NbTa<sub>2</sub>W<sub>3</sub> (P4/mmm) was studied in DFT-PBEsol, where its calculated bandgap equals 0.00 eV.

Within hybrid DFT (HSE06), V<sub>5</sub>RuSi<sub>2</sub> (P-4m2) (using the V<sub>5</sub>RuGe<sub>2</sub> cell parameters) is found to have a calculated bandgap of 0.00 eV.

Ga<sub>4</sub>AlAsBi<sub>4</sub> (R3m) was studied in DFT-PBEsol, where its calculated bandgap equals 0.00 eV.

TiCuZnAl (Pmmm) was studied in WC, where its calculated bandgap equals 0.00 eV.

Within N12-SX, Ba<sub>5</sub>Sb<sub>4</sub>O<sub>15</sub> (P-3m1) is found to have a calculated bandgap of 1.14 eV.

In<sub>3</sub>AlN<sub>3</sub>P (Cm) was studied in DFT (r2SCAN), where its calculated bandgap equals 0.57 eV.

Within TPSSh, Na<sub>2</sub>SnGeTe<sub>4</sub> (Fmm2) is found to have a calculated bandgap of 0.86 eV.

Within GAM, YAuOS (R-3m) is found to have a calculated bandgap of 0.00 eV.

HfZr3V4Sn4 (Amm2) was studied in HSE03, where its calculated bandgap equals 0.00 eV.

Within hybrid DFT (HSE06), TaNbV<sub>3</sub> (Cm) is found to have a calculated bandgap of 0.00 eV.

Within hybrid DFT (HSE06), LiAg3I4 (I-42m) (+3% biaxial strain in the (001) plane, other dimensions held) is found to have a calculated bandgap of 3.02 eV.

Within r²SCAN0, Mg<sub>2</sub>Hg<sub>3</sub>Te<sub>5</sub> (I-4m2) is found to have a calculated bandgap of 1.79 eV.

Within hybrid DFT (HSE06), ScRhPtZn (F-43m) is found to have a calculated bandgap of 0.00 eV.

TiTaMg2 (P4/mmm) (on the lattice of TiTaIn2) was studied in hybrid DFT (HSE06), where its calculated bandgap equals 0.00 eV.

Within hybrid DFT (HSE06), pyrochlore lutetium titanate is found to have a calculated bandgap of 4.32 eV.

Within DD-PBE0, TlPN2 (Fd-3m) (on the lattice of CsPN2) is found to have a calculated bandgap of 1.95 eV.

Within HISS, AgCd2GaS4 (Pmn21) is found to have a calculated bandgap of 2.80 eV. Measurements on it find an optical gap of 2.15 eV (orthorhombic, 300 K).

LuAg2In (I4/mmm) was studied in HISS, where its calculated bandgap equals 0.00 eV.

Within hybrid DFT (HSE06), In<sub>5</sub>Ga<sub>3</sub>As<sub>8</sub> (R3m) (using the In<sub>5</sub>Ga<sub>3</sub>P<sub>8</sub> cell parameters) is found to have a calculated bandgap of 0.98 eV.

Within hybrid DFT (HSE06), monoclinic indium germanate ((001)-plane biaxial strain: +0.5%) is found to have a calculated bandgap of 3.85 eV. Experiment gives unstrained In2Ge2O7 (C2/m) a band gap of 4.43 eV.

PdCd (Pmma) (using the PdAg cell parameters) was studied in hybrid DFT (HSE06), where its calculated bandgap equals 0.00 eV.

Within r²SCAN+rVV10, NbFe<sub>4</sub>Au (F-43m) is found to have a calculated bandgap of 0.00 eV.

Zr<sub>3</sub>AlCN (P-3m1) was studied in DFT-PBEsol, where its calculated bandgap equals 0.00 eV.

Within HISS, Cd<sub>2</sub>Hg<sub>5</sub>Te<sub>7</sub> (R3m) is found to have a calculated bandgap of 0.47 eV.

Within hybrid DFT (HSE06), Mg<sub>2</sub>ZrN<sub>2</sub> (P-3m1) (-1% uniaxial deformation along [0001]) is found to have a calculated bandgap of 0.00 eV.

Within rev-vdW-DF2, HfTa<sub>3</sub>In<sub>8</sub> (I4/mmm) is found to have a calculated bandgap of 0.00 eV.

GaSb<sub>3</sub>Se<sub>4</sub>Te<sub>2</sub> (R3m) was studied in hybrid DFT (HSE06) (remark: doubtful), where its calculated bandgap equals 0.21 eV.

Ca<sub>5</sub>S<sub>4</sub>Se (C2/m) was studied in DFT (r2SCAN), where its calculated bandgap equals 2.66 eV.

Ba<sub>3</sub>Bi<sub>2</sub>Se<sub>6</sub> (R-3m) was studied in rVV10, where its calculated bandgap equals 0.44 eV.

B<sub>3</sub>N<sub>2</sub>P (Imm2) (-1.5% equibiaxial strain in (100), other strain components zero) was studied in hybrid DFT (HSE06), where its calculated bandgap equals 1.71 eV.

SrCa<sub>4</sub>CdSe<sub>6</sub> (C2/m) (-3.6% equibiaxial strain in (010), other strain components zero) was studied in r²SCAN+SOC, where its calculated bandgap equals 2.38 eV.

CuInSSe (I212121) was studied in hybrid DFT (HSE06), where its calculated bandgap equals 1.06 eV. When CuInSSe (I-42d) is measured, the band gap is 1.25 eV (powder, diffuse reflectance).